| crystal | symmetry | system | theory | remark | result | expt. |
|---|---|---|---|---|---|---|
| tetragonal Cs2SnCl4Br2 | I4/mmm, No. 139 | - | SCAN0 | - | V/N 32.7 Å³ per atom | - |
| tetragonal CaNiCN | P4/nmm, No. 129 | - | r2SCAN | - | room-temperature resistivity 46.7 μΩ cm | - |
| monoclinic SiGe5P6 | Cm, No. 8 | - | r²SCAN+D3(BJ) | - | electronic density of states near the Fermi level (within about 0.4 eV) 0.037 states/eV per atom; largest normal-mode wavenumber at the simulation cell's Brillouin-zone center 481.0 cm-1; formation energy referenced to the R-3m phases of SiP and GeP 1.673 meV/atom | - |
| cubic Hf2NiIr | Fm-3m, No. 225 | - | r2SCAN | doubtful | mean Fermi velocity ⟨vF⟩ 4.597 10⁵ m/s | - |
| rhombohedral ScInN2 | R3m, No. 160 | - | PBEsol | - | polycrystalline shear modulus in the Voigt-Reuss-Hill approximation 45.80 GPa; Young's modulus (Voigt–Reuss–Hill average) 124.0 GPa; C11 229.6 GPa; C12 113.5 GPa; C13 90.32 GPa | - |
| BNbO4 | F-43m | +2% biaxial strain in the (001) plane, other dimensions held | r2SCAN | - | total (electronic + ionic) dielectric constant 6.0 | - |
| Pb2Ge3C | Cm | at 2 GPa | LDA | - | electronic density of states near the Fermi level (within about 0.2 eV) 0.136 states/eV per atom | - |
| Al2BP3 | P3m1 | +1% uniaxial strain along [0001] | WC | - | strain-induced change in total energy 1.145 meV/atom; uniaxial tensile stress (negative in compression) 2.096 GPa | - |
| rhombohedral InS | R-3m, No. 166 | - | rev-vdW-DF2 | - | calculated min. direct gap 0.557 eV | InS (Pnnm): smallest direct gap 2.44 eV (single crystal, 300 K, optical measurements) |
| hexagonal HfNb2N3 | P-6m2, No. 187 | - | r2SCAN | - | V/N 11.0 Å³ per atom | - |
| cubic LuNbAl4 | F-43m, No. 216 | - | PBEsol | - | calculated E_gap 0.00 eV | - |
| monoclinic In2GaAlP3Sb | Cm, No. 8 | (001) plane strained biaxially by -2% | r2SCAN | - | lowest Γ-point phonon frequency excluding acoustic modes (imaginary reported as negative) 59.70 cm-1 | - |
| orthorhombic CaLaSi2 | Amm2, No. 38 | - | HSE06 | - | electronic density of states near the Fermi level (within about 0.2 eV) 0.522 states/eV per atom; mean Fermi velocity ⟨vF⟩ 3.563 10⁵ m/s; polycrystalline shear modulus in the Voigt-Reuss-Hill approximation 45.76 GPa; Young's modulus (Voigt–Reuss–Hill average) 111.3 GPa; Voigt-Reuss-Hill Poisson ratio ν_VRH 0.216; longitudinal wave velocity of the polycrystalline aggregate 5.639 km s⁻¹ | - |
| tetragonal Rb2AsCl5 | I4mm, No. 107 | - | PET-MAD-S 1.6 (machine-learned potential) | - | V/N 31.2 Å³ per atom | - |
| tetragonal CoSn2 | I4/mcm, No. 140 | uniaxially strained by -3% along [110] | LDA | - | V/N 17.1 Å³ per atom | unstrained CoSn2 (I4/mcm): volume 18.42 Å³/atom (diffraction) |
| monoclinic CaO2 | C2/c, No. 15 | (001) plane strained biaxially by -4.5% | GW (G0W0 from r²SCAN) | - | calculated E_gap 6.21 eV | - |
| 3R-MoSe2 | R3m | - | DD-RSH-CAM | - | calculated E_gap 1.46 eV | MoSe2 (3-layer polytype, R3m): optical gap 1.51 eV (nanostructure, 2 layers, photoluminescence) |
| 3R-MoSSe | - | 2 GPa | HSE06+D3(BJ) | - | calculated E_gap 1.00 eV | MoSSe (P3m1): band gap 1.96 eV (film, 1 layer, 13 K, scanning tunnelling spectroscopy) |
| Zr3S4Te2 | P3m1 | -2% biaxial strain in the (0001) plane | optB88-vdW | - | electronic density of states near the Fermi level (within about 0.2 eV) 0.271 states/eV per atom | - |
| hexagonal YbHgSn | P63mc, No. 186 | biaxially strained by +2% in the (0001) plane, cell otherwise fixed | PBEsol | - | strain-induced change in total energy 9.230 meV/atom; direction-averaged in-plane stress σip (positive for tension) 2.829 GPa | - |
| monoclinic CaN2Cl2 | C2/m, No. 12 | biaxially strained by +2.4% in the (001) plane, cell otherwise fixed | MACE-MPA-0+D3(BJ) (machine-learned potential) | without LO-TO splitting | maximum zone-center phonon frequency (no LO-TO splitting) 2396 cm-1 | - |
| Sr2H3Br | P-3m1 | - | r2SCAN | - | total (electronic + ionic) dielectric constant 10.6 | - |
| cubic Au2Si | Fm-3m, No. 225 | - | optB88-vdW | - | electronic density of states near the Fermi level (within about 0.2 eV) 0.368 states/eV per atom; mean Fermi velocity ⟨vF⟩ 11.35 10⁵ m/s | - |
| CdI2-type TiTe2 | - | uniaxially strained by +1% along [1-100] | LDA | - | V/N 25.5 Å³ per atom | unstrained TiTe2 (P-3m1): volume 26.76 Å³/atom (diffraction) |
| rhombohedral CsHSe | R3m, No. 160 | - | r2SCAN | without LO-TO splitting | maximum zone-center phonon frequency (no LO-TO splitting) 2385 cm-1 | - |
| Ag2ScAlO4 | P-3m1 | 1 + 1 superlattice | SCAN | - | calculated E_gap 1.94 eV | - |
| rhombohedral BeCd2Zn2Te5 | R3m, No. 160 | - | PET-OMat-S (machine-learned potential) | - | C44 15.93 GPa; Voigt-Reuss-Hill Poisson ratio ν_VRH 0.306; longitudinal wave velocity of the polycrystalline aggregate 3.437 km s⁻¹; polycrystalline transverse sound velocity 1.818 km s⁻¹; θD from elastic constants 193.1 K | - |
| Ba2Ca2SbTe2Cl | I4/mmm | - | PBEsol | - | θD from elastic constants 203.1 K | - |
| rhombohedral TlPF6 | R-3m, No. 166 | (0001) plane strained biaxially by +1.6% | HSE06 | - | calculated E_gap 7.37 eV | - |
| rhombohedral In6AlAs6Sb | R3m, No. 160 | - | r2SCAN | - | a-axis lattice constant 4.319 Å; c 74.33 Å; mass density 5.339 g/cc; average nearest-neighbor distance 2.635 Å | - |
| monoclinic PbSn2ZnS4 | Cm, No. 8 | (100) plane strained biaxially by +3% | r²SCAN-L | - | V/N 26.2 Å³ per atom | - |
| In2GaAlSb4 | R3m | - | HSE06 | - | CBM effective mass 0.04 m_e | - |